MgHfN2 (I41/amd) by r2SCAN → shear modulus 158 GPa, modulus of elasticity 377 GPa
V8MoTc2 (C2/m), (100) surface by r2SCAN → γ_surf 3.22 J/m2
Fe3Ga3Ge2 (P-1) by r2SCAN → D_calc 7.66 g/cm³, energy above the convex hull of competing phases 168 meV/atom, cohesive energy 3.70 eV/atom, density of states at the Fermi level 0.41 per eV per atom
NbSi (Pnma) by r2SCAN → cell volume per atom 15.4 Å3/atom
Tb2FeGa6 (Fm-3m) by r2SCAN → bulk modulus B 88 GPa
V2Cr2C3 (Cmcm), (130) surface by r2SCAN → γ_surf 2.01 J/m2
K4Sr(CN2)3 (Im-3m), (100) surface by r²SCAN+rVV10 → valence band maximum below the vacuum level 2.12 eV
CaAl2O4 (P63) by r2SCAN → formation enthalpy -3.31 eV/atom; vs measured: CaAl2O4 (monoclinic, P21/c): formation enthalpy -2323 kJ/mol
CuMg2InSe4 (I-42m) by HSE06 with spin-orbit coupling → CBM k-linear spin-splitting strength (HSE06+SOC) 0.00 eV Å, relative weight of the Rashba component in the HSE06 conduction-band-edge spin texture 0.00 %, valley splitting at the valence band maximum (HSE06) 0.000 meV, HSE06 lowest direct band gap minus fundamental band gap, both including spin–orbit coupling 0.00 eV
Bi7Ta3O18 (P1) by r2SCAN → magnetization M 0.00 μB per atom
Nd3P2Te (P-3m1) by r2SCAN → cell volume per atom 27.8 Å3/atom
K2NaInAs2 (Ibam) by r²SCAN+rVV10 → magnetization M 0.00 μB per atom
β-FeMoO4 (C2/m) by r²SCAN+U+rVV10 → largest local moment 3.45 μ_B, saturation magnetic polarisation J_s 0.00 T, magnetic energy difference ΔE = E_other − E_FM (lowest-energy other order) -1 meV per magnetic atom
AgInSiSe4 (I-4) by derived from DFT (r²SCAN) → r2SCAN mean-field band gap underlying one-shot GW 1.71 eV
ordered Ga0.25Al0.75N (Pm) by GW (G0W0@HSE06) → calculated band gap 5.83 eV; vs measured: Ga0.25Al0.75N (alloy, wurtzite, P63mc): band gap 5.25 eV (film, 300 K, deep-UV photoluminescence)
beta-LiGaO2 by G0W0 with spin-orbit coupling → calculated band gap 6.15 eV; vs measured: band gap 5.6 eV (orthorhombic)
V8Co (R-3), (3-2-12) surface by r2SCAN → work function φ 3.93 eV
MnP-type FeAs (Pnma) by r2SCAN → shear modulus 87 GPa, modulus of elasticity 200 GPa
EuHfF7 (P21) by r²SCAN+rVV10 → D_calc 5.48 g/cm³, energy above the convex hull of competing phases 51 meV/atom, cohesive energy 5.75 eV/atom
HoAlO3 perovskite by DD-r²SCANH (remark: 4f levels left out) → DD-r2SCANH minimum direct gap minus fundamental gap 0.04 eV
Ti3Nb2C4 (C2/m) by r2SCAN → shear modulus 149 GPa, modulus of elasticity 365 GPa
karrooite (MgTi2O5) (Cmcm) by r²SCAN+U → D_calc 3.64 g/cm³, energy above the convex hull of competing phases -1 meV/atom; vs measured: density 3.66 g/cm³
α-Sr3(PO4)2 (R-3m) by AFQMC on cohesion (with the RPA's size correction) → E_coh (AFQMC) 5.79 eV/atom, correlation fraction of the cohesive energy (E_coh^corr/E_coh) 34 %
Th2C2Sb (C2/c) by r2SCAN → D_calc 9.09 g/cm³, energy above the convex hull of competing phases -54 meV/atom, cohesive energy 6.66 eV/atom, density of states at the Fermi level 0.19 per eV per atom